LiBeAlO3 in P63mc was studied in r²SCAN, where its volume per atom equals 8 Å³/atom.
Within r²SCAN, the (2 1 1) tetragonal SiTa₂ surface in I4/mcm, tetragonal is found to have a surface energy per unit area of 2.7 J m⁻².
Within RPBE, the (0001) hexagonal Cu₂Tb₂Te surface in P6̄m2, hexagonal is found to have an adsorption energy of atomic nitrogen at the GGA-RPBE level of -1.49 eV.
Within r²SCAN+rVV10, B2 RuZr is found to have a volume per atom of 17 Å³/atom. In experiments on it, the volume is 17.16 Å³/atom (diffraction).
Within r²SCAN, orthorhombic AsScTe₂Th in Cmcm, orthorhombic is found to have a volume per atom of 29 Å³/atom.
Within r²SCAN+U, a neutral O vacancy in CaCrSi4O10 in P4/ncc (O-rich) is found to have a formation energy E_f of 5.7 eV.
Within PBE, tetragonal BaIrSi₃ in I4mm, tetragonal is found to have a magnetic moment of 0.0 μB per atom.
Within VASP (PBEsol), crystalline PtAl₂ (C₁) at Al-richness level 0.8 is found to have an area fraction of {100} facets of 17.2 %, a fraction of the surface made up of the dominant crystal faces of 69.2 %, a WF spread of 159 meV and a mean surface stress τ of -0.450 N/m.
orthorhombic AcAlAu in Pnma, orthorhombic was studied in r²SCAN, where its volume per atom equals 25 Å³/atom.
the (1 0 3) MoSi2-type PdZr₂ surface was studied in r²SCAN+rVV10, where its workfunction equals 4.0 eV.
the (1 0 1) orthorhombic FeTe₂ surface (no spin) was studied in r²SCAN+rVV10, where its ionization energy equals 4.7 eV.
Within r²SCAN, rhombohedral CCaF₄Sm₂ in R3̄m, rhombohedral is found to have an enthalpy of formation of -3.2 eV atom⁻¹.
Within our DFT code (PBEsol), Si: silicon with 1 Pd and 2 H added, and 1 Si removed, in charge state −1, structure c0b74b is found to have an E_rel (start = 0) of -1.94 eV.
Within HSE06, monoclinic BiO₂Tl in C2/c, monoclinic is found to have a calculated smallest valence-to-conduction band separation at the same k-point of 2.77 eV.
Within r²SCAN+rVV10, cubic FeV in Pm3̄m, cubic is found to have a magnetic moment of 0.4 μB per atom. Experiment gives it a net moment of 0.41 μB/atom (roughly).
ZnSe (dopant: Li, doping density: 10^18/cm³, growth: 1000 °C at anion share 1) was studied in our DFT code (r²SCAN), where its base-10 logarithm of the hole concentration per cm³ equals 18.16, its decimal logarithm of the solubility in atoms per cubic centimetre equals 20.61 and its solute supersaturation Δμ equals -1.03 eV.